## LiZn [Cmmm]
PW91 results
atomic volume: 15 Å³ per atom
experimental value: LiZn (Fd-3m): volume = 15.14 Å³/atom (diffraction)

## MnCoAl2 [P4/mmm]
SevenNet-l3i5 (machine-learned potential) results
atomic volume: 12 Å³ per atom

## PbSbAsO6 [P312]
GGA-PBE results
atomic volume: 14 Å³ per atom

## Y2TaNbO8 [P-1]
GGA-PBE results
atomic volume: 13 Å³ per atom

## ReGe2 [C2/m]
GGA-PBEsol results
atomic volume: 16 Å³ per atom

## L12 PtNi3 [Pm-3m]
GGA-PBE results
atomic volume: 12 Å³ per atom

## Ba2SeSO6 [Pm]
MACE-MPA-0+D3(BJ) (machine-learned potential) results
atomic volume: 17 Å³ per atom

## Al4AsPSb2 [Pm]
GGA-PBE results
atomic volume: 26 Å³ per atom

## monoclinic sodium hydroxide [P2_1/m]
AM05 results
remark: doubtful
atomic volume: 11 Å³ per atom
experimental value: volume = 10.98 Å³/atom (diffraction)

## KLiBi2O6 [R32]
r²SCAN results
atomic volume: 14 Å³ per atom

## Ba3SrNb2O9 [P-3m1]
PW91 results
atomic volume: 16 Å³ per atom
experimental value: Ba3SrNb2O9 (P63/mmc): volume = 16.33 Å³/atom (diffraction)

## SiGe2N4 [P2_1/m]
GGA-PBEsol results
atomic volume: 12 Å³ per atom